rVV10 predicts that AsSeCl [P3m1] (remark: without LO-TO splitting) has a highest-frequency Γ mode without LO–TO splitting of 259 1/cm.
PBEsol gives hexagonal Mo-Co-Cu compound Mo2Co3Cu [P-6m2, no. 187] (remark: doubtful) a calculated bandgap of 0.00 eV.
PBEsol predicts that tetragonal Au-In compound Au4In3 [I4/mmm, no. 139] has a formation enthalpy of -0.15 eV/atom.
PET-OMAD-S (machine-learned potential) gives BaCd2PtSi [I4mm] (remark: without LO-TO splitting) a highest-frequency Γ mode without LO–TO splitting of 328 1/cm.
optB86b-vdW predicts that SrLa2AlO [P4/mmm] has a calculated bandgap of 0.00 eV.
PET-OMat-S (machine-learned potential) gives trigonal cadmium mercury zinc sulfide Cd2HgZn3S6 [P3m1, no. 156] a formation enthalpy of -0.61 eV/atom.
CHGNet 0.3.0 (machine-learned potential) predicts that hexagonal titanium aluminum nitride Ti2AlN [P63/mmc, no. 194] (ε_biax = -1% in the (0001) plane) has a minimum optical phonon frequency ω_min at the Γ point (imaginary modes negative) of 42.64 1/cm.
MACE-MPA-0+D3(BJ) (machine-learned potential) predicts that ZnTl2SiP4 [I-42m] has a minimum optical phonon frequency ω_min at the Γ point (imaginary modes negative) of 60.23 1/cm.
PBEsol predicts that ScSb2S4Br [C2/m] (remark: doubtful: it relaxed to a cell whose proportions differ from the given one's by over 8%) has a formation enthalpy of -0.91 eV/atom.
SevenNet-l3i5 (machine-learned potential) predicts that monoclinic Mg-Pd-Ag-Au compound Mg3Pd6Ag2Au [C2/m, no. 12] (ε_biax = +1.6% in the (001) plane) (remark: without LO-TO splitting) has a highest-frequency Γ mode without LO–TO splitting of 238 1/cm.
EV93 predicts that hexagonal gadolinium copper oxide GdCuO2 [P63/mmc, no. 194] has a magnetization M of 1.75 μB/atom.
r2SCAN+SOC predicts that cubic hafnium ruthenium boride Hf2Ru6B [Fm-3m, no. 225] has an atomic volume of 14.2 Å^3/atom.
PBEsol predicts that HfPt2Zn [P4/mmm] has a formation enthalpy of -0.73 eV/atom.
r2SCAN gives monoclinic Na2YSbO4 [P2/m, no. 10] a density of 4.763 g/cm³, a mean nearest-neighbor separation of 2.347 Å, an a-axis lattice constant of 5.849 Å, a length of lattice vector b of 3.413 Å, a c lattice constant of 5.942 Å and a β (conventional cell) of 109.5 deg.
PBEsol gives tetragonal Ca-Zn-In compound Ca4ZnIn [P4/mmm, no. 123] a bulk modulus K of 27 GPa.
HSE06 gives rhombohedral Sr-Mg-Pd compound SrMgPd2 [R-3m, no. 166] (remark: without LO-TO splitting) a highest-frequency Γ mode without LO–TO splitting of 271 1/cm.
PBEsol gives monoclinic ordered Mg0.75Zn0.25S0.5Se0.25Te0.25 [Pm, no. 6] a formation enthalpy of -1.08 eV/atom.
PBEsol gives tetragonal barium copper indium silicide BaCuInSi2 [I-4m2, no. 119] a minimum optical phonon frequency ω_min at the Γ point (imaginary modes negative) of 37.34 1/cm.
HSE06 predicts that tetragonal indium monoxide (InO) [I4/mmm, no. 139] has a calculated bandgap of 1.62 eV.
PBEsol predicts that YScAg2S4 [Cmm2] has a hole effective mass (harmonic mean over directions) of 0.569 m_e, a G_VRH of 35.73 GPa, a VRH-averaged elastic modulus E of 92.51 GPa, a maximum zone-centre vibrational frequency of the computational cell of 319.7 1/cm, a formation energy referenced to the P-421m phases of YAgS2 and ScAgS2 of 3.179 meV per atom and a Poisson's ratio (Hill) of 0.295.
r2SCAN predicts that Ta4GeSn3 [Cm] has a D(E) averaged from about 0.2 eV below to about 0.2 eV above EF of 0.668 states/eV per atom.
r2SCAN predicts that monoclinic Cu2HgSnSe3Te [Cm, no. 8] (ε_biax = -1% in the (010) plane) has a D(E) averaged from about 0.2 eV below to about 0.2 eV above EF of 0.063 states/eV per atom, an energy relative to the unstrained structure of 1.575 meV per atom and a mean in-plane stress σ∥ (positive = tensile) of -0.961 GPa.
LDA gives hexagonal tungsten rhodium carbide W2RhC [P63/mmc, no. 194] an atomic volume of 12.6 Å^3/atom.
optB88-vdW predicts that hexagonal magnesium nitride (Mg3N2) [P63/mmc, no. 194] has a calculated direct band gap of 1.255 eV. When Mg3N2 (Ia-3) is measured, the band gap is 2.8 eV.
SevenNet-0 (machine-learned potential) gives orthorhombic Sc-Ni-Zn-In compound Sc3Ni6ZnIn2 [Immm, no. 71] an atomic volume of 14.9 Å^3/atom.
PBEsol gives tetragonal Hf-Pt-Pd compound HfPtPd2 [P4/mmm, no. 123] a stiffness matrix element C13 of 163.7 GPa, a stiffness matrix element C33 of 324.1 GPa, a stiffness matrix element C44 of 121.4 GPa, an intraband plasma frequency ωp (isotropic average) of 2.467 eV, an in-plane Drude plasma frequency of 2.471 eV and an ωp ∥ c of 2.458 eV.
PBEsol predicts that rhombohedral rubidium tantalate (RbTaO3) [R-3, no. 148] has a stiffness matrix element C13 of 30.28 GPa, a stiffness matrix element C33 of 75.32 GPa, a stiffness matrix element C44 of 23.12 GPa, a Poisson's ratio (Hill) of 0.303, a longitudinal acoustic velocity (polycrystalline average) of 4.291 km s⁻¹ and a S-wave velocity of the polycrystalline material of 2.282 km s⁻¹.
PBEsol gives trigonal mercury telluride (HgTe) [P3221, no. 154] (ε_biax = +1% in the (11-20) plane) a minimum optical phonon frequency ω_min at the Γ point (imaginary modes negative) of 20.51 1/cm.
PBEsol gives monoclinic ordered Ba0.75Sr0.25CaSn [Pm, no. 6] a S-wave velocity of the polycrystalline material of 2.093 km s⁻¹ and a θD from the mean sound velocity of 209.4 K.
PBEsol gives trigonal indium gallium arsenide In2GaAs3 [P3m1, no. 156] a minimum optical phonon frequency ω_min at the Γ point (imaginary modes negative) of 29.14 1/cm.
PBEsol predicts that orthorhombic ordered KLiSe0.5S0.5 [Imma, no. 74] has a formation enthalpy of -1.23 eV/atom.
r2SCAN predicts that rhombohedral yttrium rubidium oxide YRbO2 [R-3m, no. 166] has a photon energy at which the absorption coefficient reaches 10 μm⁻¹ of 4.843 eV, a reflectance at 589 nm of 9.509 %, a n at 589 nm of 1.885, an optical constant k at λ = 589 nm of 0.096, a n at 193 nm of 2.065 and an optical constant k at λ = 193 nm of 0.593.